Calculated properties

When GaAl3N3Sb (P3m1) is calculated with r2SCAN+rVV10, the unit cell dimension a is 3.098 Å, the cell parameter along the c axis is 13.90 Å, the volumetric mass density is 4.520 g/cm³ and the mean NN distance is 2.008 Å. When NbB (Cmcm) is measured, a = 3.296, b = 8.722, c = 3.165 Å (polycrystal, 295 K, powder X-ray diffraction, on the paper's own axes). When unstrained NbB (Cmcm) is measured, the density is 7.5 g/cm³. We ran r²SCAN on CrB-type NbB ((010)-plane biaxial strain: +2%) and found that its unit cell dimension a is 3.362 Å, its b-axis lattice constant is 8.668 Å, its cell parameter along the c axis is 3.230 Å, its volumetric mass density is 7.319 g/cm³, its mean NN distance is 2.180 Å and its minimum first-shell distance around Nb is 2.443 Å. We ran r²SCAN on ordered Sc0.75Al0.25N (P2/m) and found that its unit cell dimension a is 5.417 Å, its b-axis lattice constant is 3.117 Å, its cell parameter along the c axis is 10.33 Å, its volumetric mass density is 4.209 g/cm³, its mean NN distance is 2.166 Å and its angle between the a and c axes of the conventional cell is 99.86 deg. We ran r²SCAN on Zr4NbC4 (I4/m) and found that its unit cell dimension a is 7.332 Å, its cell parameter along the c axis is 4.722 Å, its volumetric mass density is 6.618 g/cm³ and its mean NN distance is 2.218 Å. When GaAl4As4Sb (Imm2) (+1.5% biaxial strain in the (001) plane) is calculated with HSE, the unit cell dimension a is 4.145 Å, the b-axis lattice constant is 4.145 Å, the cell parameter along the c axis is 28.38 Å, the volumetric mass density is 4.080 g/cm³, the mean NN distance is 2.499 Å and the minimum first-shell distance around As is 2.483 Å. Measurements on unstrained TeSeO4 (Cc) find a density of 4.927 g/cm³ (X-ray diffraction). We ran r²SCAN on TeSeO4 (Ima2) (-4.5% biaxial strain in the (100) plane) and found that its unit cell dimension a is 6.779 Å, its b-axis lattice constant is 11.98 Å, its cell parameter along the c axis is 4.231 Å, its volumetric mass density is 5.228 g/cm³, its mean NN distance is 1.778 Å and its minimum first-shell distance around Te is 1.912 Å. Measurements on AsNS2F6 (C2/m) find a = 9.554, b = 6.597, c = 5.302 Å (single crystal, 293 K, single-crystal X-ray diffraction, on the paper's own axes). Measurements on AsNS2F6 (monoclinic, C2/m) at ambient pressure find a density of 2.66 g/cm³ (single crystal, 293 K, X-ray density, X-ray diffraction). When AsNS2F6 (C2/m) (P = 2 GPa) is calculated with HSE06+D3, the unit cell dimension a is 9.257 Å, the b-axis lattice constant is 6.248 Å, the cell parameter along the c axis is 5.102 Å, the volumetric mass density is 3.005 g/cm³, the mean NN distance is 1.658 Å and the minimum first-shell distance around As is 1.735 Å. When ordered In0.4Ga0.6As (Imm2) ((001)-plane biaxial strain: +1%) is calculated with r²SCAN, the unit cell dimension a is 4.169 Å, the b-axis lattice constant is 20.93 Å, the cell parameter along the c axis is 5.775 Å, the volumetric mass density is 5.361 g/cm³, the mean NN distance is 2.494 Å and the minimum first-shell distance around As is 2.459 Å. Experimentally, unstrained BN (zincblende, F-43m) has a = 3.62 Å (298 K) and a density of 3.45 g/cm³ (298 K). We ran GGA-PBEsol on c-BN ((111)-plane biaxial strain: +1%) and found that its unit cell dimension a is 3.630 Å, its volumetric mass density is 3.447 g/cm³, its mean NN distance is 1.561 Å, its minimum first-shell distance around N is 1.561 Å, its longest N–X distance (X = first-shell neighbor) is 1.575 Å and its strain perpendicular to the (111) plane is -0.164 %. When Pd3Te8 (R-3) (+1.6% [0001] uniaxial strain) is calculated with r²SCAN, the unit cell dimension a is 9.447 Å, the cell parameter along the c axis is 10.98 Å, the volumetric mass density is 7.866 g/cm³, the mean NN distance is 2.689 Å, the minimum first-shell distance around Te is 2.674 Å and the longest Te–X distance (X = first-shell neighbor) is 3.212 Å. When VRhCoPt (Pmmm) is calculated with GGA-PBEsol, the unit cell dimension a is 3.663 Å, the b-axis lattice constant is 3.695 Å, the cell parameter along the c axis is 3.779 Å, the volumetric mass density is 13.24 g/cm³ and the mean NN distance is 2.601 Å. When CoPt5Si3 (I-4m2) is calculated with GGA-PBEsol, the unit cell dimension a is 3.959 Å, the cell parameter along the c axis is 16.81 Å, the volumetric mass density is 14.10 g/cm³ and the mean NN distance is 2.405 Å. When AgAlGeO4 (I-4) is calculated with r²SCAN, the unit cell dimension a is 5.087 Å, the cell parameter along the c axis is 23.24 Å, the volumetric mass density is 4.497 g/cm³ and the mean NN distance is 1.816 Å. Experimentally, MnSi (P213) has a = 4.55 Å (FeSi type (B20)) and a density of 5.9 g/cm³ (288 K). When FeSi-type MnSi is calculated with r²SCAN, the unit cell dimension a is 4.556 Å, the volumetric mass density is 5.830 g/cm³ and the mean NN distance is 2.319 Å. Experimentally, TiSi2 (P6422) has a = 4.71, c = 6.53 Å (film, convergent-beam electron diffraction with pattern matching). Experimentally, unstrained TiSi2 (Fddd) has a density of 4.043 g/cm³. We ran r²SCAN on C40 TiSi2 (P6222) (+1% [1-100] uniaxial strain) and found that its unit cell dimension a is 4.739 Å, its cell parameter along the c axis is 6.556 Å, its volumetric mass density is 4.088 g/cm³, its mean NN distance is 2.565 Å, its minimum first-shell distance around Ti is 2.585 Å and its longest Ti–X distance (X = first-shell neighbor) is 2.787 Å. We ran GGA-PBEsol on VCrFe4Pt18 (I4/mmm) (remark: not the ground state) and found that its unit cell dimension a is 5.460 Å, its cell parameter along the c axis is 23.18 Å, its volumetric mass density is 18.45 g/cm³, its mean NN distance is 2.723 Å, its minimum first-shell distance around Pt is 2.719 Å and its longest Pt–X distance (X = first-shell neighbor) is 2.751 Å. Experiment gives unstrained MgSe (hexagonal, P63mc) a = 4.145, c = 6.723 Å. Experiment gives unstrained MgSe (phase not stated) a density of 4.21 g/cm³. When wurtzite MgSe (P63mc) (-0.75% uniaxial strain along [1-100]) is calculated with GGA-PBEsol, the unit cell dimension a is 4.199 Å, the cell parameter along the c axis is 6.796 Å, the volumetric mass density is 3.287 g/cm³, the mean NN distance is 2.565 Å, the minimum first-shell distance around Se is 2.565 Å and the longest Se–X distance (X = first-shell neighbor) is 2.575 Å. We ran HSE on CaNaAuGeS4 (C2) (-1.5% biaxial strain in the (010) plane) and found that its unit cell dimension a is 9.230 Å, its b-axis lattice constant is 7.155 Å, its cell parameter along the c axis is 6.874 Å, its volumetric mass density is 4.092 g/cm³, its mean NN distance is 2.370 Å and its minimum first-shell distance around Ca is 2.863 Å. When wolframite-type NiMoO4 (P2/c) (-0.8% uniaxial strain along [010]) is calculated with HSE, the unit cell dimension a is 4.621 Å, the b-axis lattice constant is 5.640 Å, the cell parameter along the c axis is 4.865 Å, the volumetric mass density is 5.726 g/cm³, the mean NN distance is 1.850 Å and the minimum first-shell distance around Ni is 2.040 Å. When Cr3Au5 (Cmmm) ((001)-plane biaxial strain: +1.5%) is calculated with GGA-PBEsol (remark: not the ground state), the unit cell dimension a is 7.328 Å, the b-axis lattice constant is 8.571 Å, the cell parameter along the c axis is 4.204 Å, the volumetric mass density is 14.35 g/cm³, the mean NN distance is 2.749 Å and the minimum first-shell distance around Cr is 2.670 Å. When Ca2PdAu3In2 (P3m1) is calculated with r²SCAN, the unit cell dimension a is 4.693 Å, the cell parameter along the c axis is 9.143 Å, the volumetric mass density is 9.591 g/cm³, the mean NN distance is 2.871 Å, the minimum first-shell distance around Pd is 2.773 Å and the longest Pd–X distance (X = first-shell neighbor) is 3.124 Å. When ordered Si0.4Ge0.6 (R3m) (P = 3 GPa) is calculated with HSE, the unit cell dimension a is 3.898 Å, the cell parameter along the c axis is 47.66 Å, the volumetric mass density is 4.354 g/cm³, the mean NN distance is 2.371 Å, the minimum first-shell distance around Ge is 2.376 Å and the longest Ge–X distance (X = first-shell neighbor) is 2.430 Å. We ran r²SCAN on Sc2ZnSb4 (P-4m2) ((001)-plane biaxial strain: +0.8%) and found that its unit cell dimension a is 4.210 Å, its cell parameter along the c axis is 9.662 Å, its volumetric mass density is 6.229 g/cm³, its mean NN distance is 2.871 Å, its minimum first-shell distance around Sb is 2.643 Å and its longest Sb–X distance (X = first-shell neighbor) is 3.145 Å. In experiments on unstrained Rb2SiH6 (Fm-3m), a = 8.157 Å (powder X-ray diffraction). When Rb2SiH6 (Fm-3m) (-1% biaxial strain in the (111) plane) is calculated with HSE, the unit cell dimension a is 8.113 Å, the volumetric mass density is 2.551 g/cm³, the mean NN distance is 1.889 Å, the minimum first-shell distance around Rb is 2.885 Å, the longest Rb–X distance (X = first-shell neighbor) is 2.922 Å and the strain perpendicular to the (111) plane is 0.709 %. We ran HSE on Cd4Mg3S2Se5 (R3m) and found that its unit cell dimension a is 3.901 Å, its cell parameter along the c axis is 67.15 Å, its volumetric mass density is 5.525 g/cm³, its mean NN distance is 2.744 Å, its minimum first-shell distance around S is 2.661 Å and its longest S–X distance (X = first-shell neighbor) is 2.756 Å. We ran r²SCAN on ordered Hf1.5Zr0.5InC (P-3m1) and found that its unit cell dimension a is 3.322 Å, its cell parameter along the c axis is 29.70 Å, its volumetric mass density is 10.30 g/cm³ and its mean NN distance is 2.486 Å. We ran r²SCAN on Ba2Ca2As2O (I4/mmm) and found that its unit cell dimension a is 4.719 Å, its cell parameter along the c axis is 16.99 Å, its volumetric mass density is 4.570 g/cm³ and its mean NN distance is 2.737 Å. We ran GGA-PBEsol on Mn3FeCo2Ni6 (Pmm2) and found that its unit cell dimension a is 3.544 Å, its b-axis lattice constant is 4.903 Å, its cell parameter along the c axis is 7.401 Å, its volumetric mass density is 8.918 g/cm³, its mean NN distance is 2.425 Å and its minimum first-shell distance around Co is 2.384 Å. When Ca3CoO (Pm-3m) (magnetic configuration: parallel) is calculated with GGA-PBEsol, the unit cell dimension a is 4.674 Å, the volumetric mass density is 3.173 g/cm³ and the mean NN distance is 2.531 Å. When Ni5CuAl4 (P4/mmm) is calculated with r²SCAN, the unit cell dimension a is 2.878 Å, the cell parameter along the c axis is 13.95 Å, the volumetric mass density is 6.683 g/cm³ and the mean NN distance is 2.460 Å. When GeClF3 (Cmc21) (at 3 GPa) is calculated with r2SCAN+D3(BJ), the unit cell dimension a is 6.842 Å, the b-axis lattice constant is 9.904 Å, the cell parameter along the c axis is 4.587 Å, the volumetric mass density is 3.527 g/cm³, the mean NN distance is 1.769 Å and the mean distance d_avg of the 3 nearest atoms from the Ge site is 1.699 Å. We ran r2SCAN+rVV10 on GeSi6C3 (R3m) (P = 3 GPa) (remark: doubtful: the cell's symmetry or starting geometry may have kept it from a lower structure) and found that its unit cell dimension a is 3.037 Å, its cell parameter along the c axis is 50.70 Å, its volumetric mass density is 3.408 g/cm³, its mean NN distance is 1.978 Å, its minimum first-shell distance around Ge is 2.140 Å and its longest Ge–X distance (X = first-shell neighbor) is 2.140 Å.